{"compound": "Cs2Hg3I8", "space_group": "P1", "system": "Tl substituting for Cs, 1 in 4", "method": "r2SCAN", "lattice parameter a [Å]": 7.465, "b [Å]": 7.901, "c lattice constant [Å]": 11.58, "⟨d_NN⟩ (dopant site, 8-fold coordination) [Å]": 3.791, "change in average atomic volume [%]": -1.949}
{"compound": "In4Ga3N7", "space_group": "I-4m2", "system": "As substituting for N (site 1 of 4), 7.14% As", "method": "r2SCAN", "lattice parameter a [Å]": 3.431, "c lattice constant [Å]": 34.18, "⟨d_NN⟩ (dopant site, 4-fold coordination) [Å]": 2.386, "change in average atomic volume [%]": 5.115}
{"compound": "cubic Co₁₆Al₁₅W", "space_group": "Fm-3m", "method": "r2SCAN", "lattice parameter a [Å]": 11.38}
{"compound": "Ba2LaTaO6", "space_group": "R-3", "system": "Sc substituting for La, 1 in 4", "method": "r2SCAN", "lattice parameter a [Å]": 6.065, "c lattice constant [Å]": 14.72, "⟨d_NN⟩ (dopant site, 6-fold coordination) [Å]": 2.205, "change in average atomic volume [%]": -3.539}
{"compound": "tetragonal CaPd₄Bi₂", "space_group": "P4₂/mnm", "method": "r2SCAN", "lattice parameter a [Å]": 8.143, "c lattice constant [Å]": 4.379}
{"compound": "triclinic Pd₈GaTe₂", "space_group": "P-1", "system": "manganese-on-palladium substitution (Mn_Pd) (next to 8 Pd and 3 Te), 1 in every 24 substituted", "method": "PBEsol", "lattice parameter a [Å]": 4.285, "b [Å]": 6.624, "c lattice constant [Å]": 7.301, "⟨d_NN⟩ (dopant site, 11-fold coordination) [Å]": 2.863, "change in average atomic volume [%]": 0.245}
{"compound": "monoclinic ScCuSe₂", "space_group": "P2/m", "method": "PBEsol", "lattice parameter a [Å]": 6.234, "b [Å]": 3.862, "c lattice constant [Å]": 6.649}
{"compound": "orthorhombic Y₅Rh₂Au", "space_group": "Fmmm", "method": "r2SCAN", "lattice parameter a [Å]": 10.70, "b [Å]": 10.70, "c lattice constant [Å]": 13.60}
{"compound": "rhombohedral SnGe₃Si₁₀", "space_group": "R3m", "method": "r2SCAN", "lattice parameter a [Å]": 3.929, "c lattice constant [Å]": 67.75}
{"compound": "Mo₃S₅Te", "system": "free-standing 2D crystal", "method": "PBEsol", "lattice parameter a [Å]": 3.200, "b [Å]": 16.52, "thickness between the outermost atoms [Å]": 3.538}
{"compound": "tetragonal LaRhNiSi₂", "space_group": "I-4m2", "method": "r2SCAN", "lattice parameter a [Å]": 4.108, "c lattice constant [Å]": 10.08, "ρ [g/cm³]": 6.966, "mean distance to the closest neighbouring atom [Å]": 2.542, "closest atom–atom distance [Å]": 2.381}
{"compound": "monoclinic WAlO₄", "space_group": "C2/m", "system": "bismuth-on-tungsten substitution (Bi_W), 1 in every 8 substituted", "method": "r2SCAN", "lattice parameter a [Å]": 9.143, "b [Å]": 5.840, "c lattice constant [Å]": 4.572, "⟨d_NN⟩ (dopant site, 6-fold coordination) [Å]": 2.165, "change in average atomic volume [%]": 2.717}
{"compound": "hexagonal Sr₂PdCuAs₂", "space_group": "P-6m2", "method": "r2SCAN", "lattice parameter a [Å]": 4.261, "c lattice constant [Å]": 8.811}
{"compound": "monoclinic CuMnBr₆", "space_group": "C2/m", "system": "bismuth-on-copper substitution (Bi_Cu), 1 in every 4 substituted", "method": "rVV10", "lattice parameter a [Å]": 6.422, "b [Å]": 11.05, "c lattice constant [Å]": 6.425, "⟨d_NN⟩ (dopant site, 4-fold coordination) [Å]": 2.887, "change in average atomic volume [%]": 6.025}
{"compound": "Ca3SiO", "space_group": "Imma", "system": "Cd substituting for Ca (11-fold site), 4.17% Cd", "method": "r2SCAN", "lattice parameter a [Å]": 6.607, "b [Å]": 9.404, "c lattice constant [Å]": 6.664, "⟨d_NN⟩ (dopant site, 2-fold coordination) [Å]": 2.551, "change in average atomic volume [%]": -0.189}
{"compound": "rhombohedral tricalcium tungstate", "space_group": "R-3", "system": "bromine-on-oxygen substitution (Br_O) (site 2 of 2), 1 in every 24 substituted", "method": "HSE06", "lattice parameter a [Å]": 9.446, "c lattice constant [Å]": 11.12, "d_avg (doped site to nearest atom) [Å]": 2.758, "change in average atomic volume [%]": 3.007}
{"compound": "orthorhombic tin telluride", "space_group": "Fmmm", "method": "r²SCAN+rVV10", "lattice parameter a [Å]": 6.328, "b [Å]": 6.324, "c lattice constant [Å]": 13.03, "ρ [g/cm³]": 6.278, "mean distance to the closest neighbouring atom [Å]": 2.945, "average distance from Sn to its 6 nearest neighbors [Å]": 3.172, "experiment": "SnTe (rock salt, Fm-3m): density 6410 kg/m³ (300 K)"}
{"compound": "RuAl6", "space_group": "Cmcm", "method": "r2SCAN", "lattice parameter a [Å]": 7.451, "b [Å]": 6.504, "c lattice constant [Å]": 8.949, "experiment": "a = 7.485, b = 6.557, c = 8.971 Å (295 K, powder X-ray diffraction, on the paper's own axes)"}
{"compound": "triclinic Ba₂SrIn₂As₄", "space_group": "P-1", "system": "antimony-on-arsenic substitution (Sb_As) (3-fold site), 1 in every 16 substituted", "method": "r2SCAN", "lattice parameter a [Å]": 4.375, "b [Å]": 7.961, "c lattice constant [Å]": 8.697, "⟨d_NN⟩ (dopant site, 3-fold coordination) [Å]": 2.924, "change in average atomic volume [%]": 1.161}
{"compound": "hexagonal Mo₃Ru₅", "space_group": "P-6m2", "system": "iron-on-molybdenum substitution (Fe_Mo) (site 2 of 2), doped with 16.7% iron", "method": "r2SCAN", "lattice parameter a [Å]": 2.727, "c lattice constant [Å]": 17.34, "⟨d_NN⟩ (dopant site, 12-fold coordination) [Å]": 2.619, "change in average atomic volume [%]": -2.185}
{"compound": "hcp nickel", "space_group": "P6₃/mmc", "system": "substitutional iron impurity (Fe_Ni), 1 in every 36 substituted", "method": "r2SCAN", "lattice parameter a [Å]": 2.447, "c lattice constant [Å]": 4.067, "⟨d_NN⟩ (dopant site, 12-fold coordination) [Å]": 2.461, "change in average atomic volume [%]": 0.220}
{"compound": "monoclinic Zr₃Nb₄N₇", "space_group": "Cm", "method": "r2SCAN", "lattice parameter a [Å]": 10.53, "b [Å]": 3.166, "c lattice constant [Å]": 9.590}
{"compound": "Ru2NiAgAl6", "space_group": "Amm2", "method": "r2SCAN", "lattice parameter a [Å]": 4.419, "b [Å]": 4.424, "c lattice constant [Å]": 14.15}
{"compound": "Y3Ag3Al8", "space_group": "C2/m", "system": "Zn substituting for Al (5-fold site), 1 in 16", "method": "r2SCAN", "lattice parameter a [Å]": 13.43, "b [Å]": 9.719, "c lattice constant [Å]": 4.364, "⟨d_NN⟩ (dopant site, 5-fold coordination) [Å]": 2.605, "change in average atomic volume [%]": -0.514}
{"compound": "beta-molybdenum ditelluride", "method": "r²SCAN+D3(BJ)", "lattice parameter a [Å]": 6.327, "b [Å]": 3.498, "c lattice constant [Å]": 13.95, "ρ [g/cm³]": 7.561, "mean distance to the closest neighbouring atom [Å]": 2.732, "angle β between the conventional lattice vectors a and c [°]": 92.65, "experiment": "a = 6.328, b = 3.477 Å (1T' monoclinic, 300 K, monoclinic setting, neutron powder diffraction, on the paper's own axes), density 7.67 g/cm³ (β, monoclinic)"}
{"compound": "Ga2Se2Te", "space_group": "I41md", "method": "r2SCAN", "lattice parameter a [Å]": 7.344, "c lattice constant [Å]": 10.82, "experiment": "a = 7.261, c = 10.72 Å (diffraction)"}
{"compound": "rhombohedral FePtNi₅", "space_group": "R3m", "system": "cobalt-on-nickel substitution (Co_Ni) (site 3 of 5), doped with 5% cobalt", "method": "PBEsol", "lattice parameter a [Å]": 2.555, "c lattice constant [Å]": 42.52, "⟨d_NN⟩ (dopant site, 12-fold coordination) [Å]": 2.540, "change in average atomic volume [%]": 0.099}
{"compound": "D022 tantalum trialuminide", "system": "indium-on-tantalum substitution (In_Ta), 1 in every 9 substituted", "method": "r2SCAN", "lattice parameter a [Å]": 3.881, "c lattice constant [Å]": 8.476, "⟨d_NN⟩ (dopant site, 12-fold coordination) [Å]": 2.896, "change in average atomic volume [%]": 2.041}
{"compound": "trigonal HfTi₄NbN₆", "space_group": "P3m1", "system": "tin-on-titanium substitution (Sn_Ti) (site 1 of 4), 1 in every 16 substituted", "method": "PBEsol", "lattice parameter a [Å]": 3.044, "c lattice constant [Å]": 14.95, "⟨d_NN⟩ (dopant site, 6-fold coordination) [Å]": 2.154, "change in average atomic volume [%]": 1.402}
{"compound": "monoclinic Ti₃Ta₃Ge₄", "space_group": "C2", "system": "silicon-on-germanium substitution (Si_Ge) (site 2 of 3), 1 in every 12 substituted", "method": "r2SCAN", "lattice parameter a [Å]": 9.548, "b [Å]": 9.623, "c lattice constant [Å]": 3.494, "⟨d_NN⟩ (dopant site, 9-fold coordination) [Å]": 2.611, "change in average atomic volume [%]": -0.411}
{"compound": "cubic CaAg₅", "space_group": "F-43m", "method": "r2SCAN", "lattice parameter a [Å]": 7.823}
{"compound": "monoclinic YNiAl₄", "space_group": "P2₁/m", "method": "r2SCAN", "lattice parameter a [Å]": 4.044, "b [Å]": 6.575, "c lattice constant [Å]": 7.939}